We ran DFT-PBE on bcc iron and found that its mean atomic volume is 11.3 Å³ per atom. Experiment gives it a volume of 11.73 Å³/atom (diffraction).
When PtAl<sub>4</sub> intermetallic in C2/m, monoclinic (at p = 10 GPa) is calculated with MACE-MPA-0 (machine-learned potential), the mean atomic volume is 14.5 Å³ per atom.
We ran DFT-r2SCAN on AuAlSSe in Cc and found that its mean atomic volume is 23.1 Å³ per atom.
When RhRu<sub>2</sub>Al<sub>3</sub> intermetallic in P-3m1, trigonal is calculated with LAK, the mean atomic volume is 13.6 Å³ per atom.
We ran MS2 on rock-salt LiCl in Fm-3m and found that its mean atomic volume is 16.4 Å³ per atom. As measured, it has a volume of 17.00 Å³/atom (diffraction).
We ran DFT-PBE on anduoite (ruthenium diarsenide) (under uniaxial strain of +0.75% in the [010] direction) and found that its mean atomic volume is 17.4 Å³ per atom. As measured, unstrained RuAs2 (Pnnm) has a volume of 16.61 Å³/atom (diffraction).
When yttrium scandium nitride (YSc<sub>2</sub>N<sub>3</sub>) in I4/mmm, tetragonal is calculated with BLYP, the mean atomic volume is 13.1 Å³ per atom.
When BaSrZr2O6 in Imm2 (-2% biaxial strain in the (010) plane) is calculated with DFT-PBEsol, the mean atomic volume is 13.8 Å³ per atom.
We ran revPBE on B1 niobium carbide and found that its mean atomic volume is 11.4 Å³ per atom. When it is measured, the volume is 11.16 Å³/atom (diffraction).
When hafnium zirconium nitride (HfZr<sub>2</sub>N<sub>3</sub>) in P6<sub>3</sub>/mmc, hexagonal is calculated with DFT-PBEsol, the mean atomic volume is 11.6 Å³ per atom.
We ran MACE-MPA-0+D3(BJ) (machine-learned potential) on tungsten chromium silicide (WCr<sub>2</sub>Si<sub>6</sub>) in C222, orthorhombic and found that its mean atomic volume is 12.2 Å³ per atom.
When ZrTa intermetallic in Cmmm, orthorhombic is calculated with PET-OMat-S (machine-learned potential), the mean atomic volume is 20.2 Å³ per atom.